Calculated properties

| Formula | Space group | System | experiment | Theory | Remark | Result |
|---|---|---|---|---|---|---|
| pyrochlore Sc$_{2}$Si$_{2}$O$_{7}$ | - | - | - | r²SCAN+D3(BJ)-ATM | without LO-TO splitting | highest optical phonon frequency at Γ 886 cm^-1 |
| ordered Sr$_{2}$Cd$_{0.5}$Hg$_{0.5}$As$_{2}$ | Cm, No. 8 | -1% (001) biaxial strain | - | PBEsol | - | volume per atom 27.7 Å³ per atom |
| CoPdO$_{2}$ delafossite | - | - | resistivity 1070 μΩ cm (single crystal, along c, 300 K) | r2SCAN | - | resistivity ρ at 300 K 4.8 μΩ-cm |
| GaAuZr$_{4}$ | I422, No. 97 | - | - | HSE06 | - | mean density of states in a window of roughly ±0.4 eV centred on E$_{F}$ 0.919 states/eV per atom |
| GeB | Iba2 | - | - | HSE06 | - | volume per atom 13.1 Å³ per atom |
| Ag$_{2}$AuZr | I$\bar{4}$m2, No. 119 | - | - | PBEsol | - | C$_{13}$ 140.1 GPa; C$_{33}$ 151.9 GPa; C$_{44}$ 77.23 GPa; directionally averaged bare plasma frequency 4.551 eV; basal-plane Drude plasma energy ħω_p 4.864 eV; bare c-axis plasma frequency ω$_{p}$,c 3.851 eV |
| ordered Mg$_{0.5}$Cd$_{0.25}$Zn$_{0.25}$Se | P$\bar{4}$m2, No. 115 | +2% (110) biaxial strain, out-of-plane dimension fixed | - | HSE06 | - | computed E$_{g}$ 2.48 eV |
| Pd$_{10}$TaZr | C2/m, No. 12 | - | - | PET-OMat-S (machine-learned potential) | without LO-TO splitting | highest optical phonon frequency at Γ 209 cm^-1 |